Calculated properties

AlGa2P3 (Cc) | PBEsol | calculated band gap 1.48 eV
PtTi2SiGe (Pmc21) | r²SCAN+SOC | calculated band gap 0.00 eV
GaInMn2La6S14 (P3) | r2SCAN (remark: not the ground state) | calculated band gap 1.58 eV
Al3Sc2Si2 (C2/m) | HSE06 | calculated band gap 0.00 eV
Cd2HgZn2Se5 (R3m), (11-20) surface, 8.3 Å film | HSE06 | calculated band gap 2.12 eV
Cu2Ni2Ru (R-3m), (11-20) facet, slab thickness = 5.1 Å | HSE06 | calculated band gap 0.00 eV
Ge11C (C2), (100) surface, 4.1 Å film | HSE06 | calculated band gap 0.00 eV
Sn2Ge2RuP4 (P1) | PBEsol0 | calculated band gap 2.08 eV
Au2Ni2Y3 (P-1) | HSE06 | calculated band gap 0.00 eV
W2TiHfO8 (Cm) | PBEsol | calculated band gap 0.00 eV
Cu5Au4Pt (P4/mmm), (110) facet, slab thickness = 7.9 Å | HSE06 | calculated band gap 0.00 eV
IrYGe (Pnma), (110) facet, slab thickness = 5.4 Å | r2SCAN | calculated band gap 0.00 eV
Rb2Te5 (C2/m) | evGW0@r²SCAN | calculated band gap 1.32 eV
Zn3HgCdTe5 (Cm) | HSE06 | calculated band gap 1.41 eV
VMo2 (I4/mmm), (001) surface, 18.4 Å film | MVS | calculated band gap 0.00 eV
MnFrBr3 (P63/mmc), (10-10) facet, slab thickness = 13.2 Å | HSE12s (remark: not the ground state) | calculated band gap 4.61 eV
Ni8Co3Fe (P-31m), (10-10) facet, slab thickness = 3.7 Å | PBEsol+SOC | calculated band gap 0.00 eV
TaAlSi, (0001) film, about 11 Å thick, with In for the outermost Al | HSE06 | calculated band gap 0.00 eV
GaPdRu2Sc4 (R-3m), (11-20) facet, slab thickness = 11.4 Å | vdW-DF3-opt1 | calculated band gap 0.00 eV
ZrGe2O6 (P-31m) | HSE06 | calculated band gap 5.36 eV
Al5Ti (C2/m), (010) facet, slab thickness = 4.3 Å | HSE06 | calculated band gap 0.00 eV
ReW2S3Se3 (Cm), free-standing 2D crystal, 2-layer | r²SCAN+D3(BJ)-ATM | calculated band gap 0.00 eV
Sr6AsP2At3 (C2/m) | HSE06 | calculated band gap 2.32 eV
Sn2In3Mg, (010)-oriented slab, ~14 Å thick, indexed on the ordered crystal's axes | r2SCAN | calculated band gap 0.00 eV
Ga6Te2Se3S (Cm), free-standing 2D crystal, 2-layer | HSE06+D3(BJ) | calculated band gap 2.22 eV
ordered Zr0.5Ti0.5As (P63mc), (11-20) facet, slab thickness = 5.5 Å | PBEsol | calculated band gap 0.00 eV
RhPdO2 (R-3m), (10-10) surface, 3.5 Å film | r2SCAN | calculated band gap 0.00 eV; vs experiment: bulk RhPdO2 (R-3m): band gap 0 eV (metallic, no gap)
Cd2PbSeTe2 (Cm), (010) facet, slab thickness = 6.8 Å | HSE12s | calculated band gap 1.81 eV
Pt3TeS5 (Cm) | TM | calculated band gap 0.00 eV
RhSbS3 (P21/m), free-standing 2D crystal, 1 layer thick | HSE06+D3(BJ) | calculated band gap 1.08 eV
spinel magnesium orthogermanate | evGW0@r²SCAN | calculated band gap 6.38 eV; vs experiment: Mg2GeO4 (spinel, Fd-3m): optical gap 5.1 eV (film, spectroscopic ellipsometry)
IrLiCs2Br6 (P-3m1), (11-20) facet, slab thickness = 11.2 Å | HSE06 | calculated band gap 2.90 eV